formula	symmetry	case	theory	remark	result	measured
orthorhombic Fe2PS5	Imma, No. 74	-	PBEsol+U	-	magnetic moment 0.03 Bohr magnetons per atom	-
monoclinic CoCu2In	P2/m, No. 10	at the lattice parameters of CoCu2Al	DFT-PBE	-	mean NN distance 2.481 Å; mean distance d_avg of the 14 nearest atoms from the In site 2.677 Å	-
zinc-blende indium phosphide	F-43m, No. 216	biaxially strained by -2% in the (001) plane	DFT-PBEsol	-	calculated band gap 0.61 eV	unstrained InP (zincblende, F-43m): band gap 1.34 eV (298 K, direct)
t-lanthanum vanadate	-	ε_biax = +3% in the (100) plane, all other strains zero	DFT (LDA)	-	strain energy 26.39 meV atom⁻¹; mean in-plane stress (negative in compression) 8.868 GPa	-
trigonal Zn3SeTe2	P3m1, No. 156	-	DFT-HSE06	-	calculated direct gap E_g,dir 1.778 eV	-
Ca2N	R-3m	-	PBE+D3(BJ)	-	minimum optical phonon frequency ω_min at the Γ point (imaginary modes negative) 170.5 cm-1	-
ordered SnS1.25Se0.75	-	isolated sheet	DFT-HSE06	-	calculated band gap 1.68 eV	-
triclinic ordered BaSe0.75S1.25	P1, No. 1	-	DFT (LDA)	-	calculated band gap 0.91 eV	-
trigonal SnPb5C4Ge2	P3m1, No. 156	-	PET-MAD-S 1.6 (machine-learned potential)	-	C11 84.87 GPa; C12 32.26 GPa; C13 11.54 GPa; C33 55.44 GPa; C44 -22.55 GPa	-
Na3LiS4	P-3m1	+2.4% biaxial strain in the (0001) plane, other dimensions held	DFT-PBEsol	-	calculated band gap 1.32 eV	-
In5GaBi6	P-4m2	-	DFT-r2SCAN	doubtful	DOS within ~0.4 eV of E_F 0.238 states/eV per atom	-
KNaGeAs2	Ima2	-1% biaxial strain in the (001) plane	WC	-	calculated direct gap E_g,dir 0.622 eV	-
rhombohedral SrMn2Sb2O8	R-3, No. 148	-	PBE+U	-	highest spin moment of any atom 4.600 μB	-
hexagonal bismuth pentafluoride	P6_3/mmc, No. 194	-	r²SCAN+D3(BJ)	doubtful	effective mass of electrons 0.69 m₀	-
rhombohedral PbSi7C8	R3m, No. 160	biaxially strained by -1% in the (0001) plane	DFT-PBEsol	-	out-of-plane strain ε_⊥ for the (0001) orientation 0.257 %	-
orthorhombic titanium dioxide	C222_1, No. 20	-	PET-OMAD-S (machine-learned potential)	without LO-TO splitting	highest phonon wavenumber at q = 0 (without LO–TO splitting) 996 cm-1	TiO2 (P42/mnm): highest zone-centre phonon 828 cm⁻¹ (300 K, polarised Raman)
rhombohedral Lu2AsBi	R-3m, No. 166	-	DFT-PBEsol	-	density ρ 10.41 g cm⁻³; mean NN distance 2.888 Å; a-axis length 4.118 Å; unit cell dimension c 20.65 Å; mean distance d_avg of the 6 nearest atoms from the As site 2.837 Å	-
tetragonal ordered Hf0.5Zr0.5NF	P-4m2, No. 115	-	GLLB-SC	-	effective mass of electrons 2.10 m₀	-
cubic zinc phosphide	Pn-3m, No. 224	under 8 GPa	PET-OMAD-S (machine-learned potential)	-	cell volume per atom 16.4 Å³/atom	Zn3P2 (P42/nmc) at ambient pressure: volume 18.59 Å³/atom (diffraction)
tetragonal PdPt4Ni3	P4mm, No. 99	-	PET-OMat-S (machine-learned potential)	-	cell volume per atom 13.9 Å³/atom	-
trigonal Hf3V2Te10	P-3m1, No. 164	-	PBE+D3(BJ)	-	heat of formation -0.59 eV atom⁻¹	-
monoclinic VSnTe4	P2/m, No. 10	-	HSEsol	-	highest spin moment of any atom 1.853 μB	-
hexagonal lanthanum oxide	P-3m1, No. 164	-	DFT-PBEsol	doubtful	orientationally averaged effective hole mass (harmonic average) 1.638 m₀	-
rhombohedral aluminum selenide	R-3c, No. 167	at the lattice parameters of Al2S3	GW (G₀W₀@PBE)	-	calculated band gap 2.41 eV	unstrained Al2Se3 (defect wurtzite, P63mc): band gap 3.1 eV (300 K)
cubic PdAu2Sn	F-43m, No. 216	-	MACE-MPA-0 (machine-learned potential)	-	minimum optical phonon frequency ω_min at the Γ point (imaginary modes negative) 79.77 cm-1	-
monoclinic copper pyroarsenate	C2, No. 5	biaxially strained by -1% in the (100) plane	SevenNet-l3i5 (machine-learned potential)	not the ground state	strain energy 0.925 meV atom⁻¹; mean in-plane stress (negative in compression) -1.134 GPa	-
Cr3AlB4	Pmmm	+3% uniaxial strain along [010]	DFT (LDA)	-	calculated band gap 0.00 eV	-
Si3C5	-	isolated sheet, +0.8% equibiaxial in-plane strain	DFT-r2SCAN	doubtful	ionization energy 5.02 eV	-
monoclinic Ta3Si4C5Ge2	Cm, No. 8	-	DFT-PBE	-	cell volume per atom 13.8 Å³/atom	-
tetragonal Ca4ZnO5	I4/mmm, No. 139	-	DFT-r2SCAN	-	calculated direct gap E_g,dir 3.173 eV	-
InAlN2	P3m1	-1% biaxial strain in the (10-10) plane	PET-MAD-S 1.6 (machine-learned potential)	-	cell volume per atom 12.7 Å³/atom	-
zirconium nitride bromide	-	isolated sheet	DFT-PBE	-	ionization energy 6.46 eV	-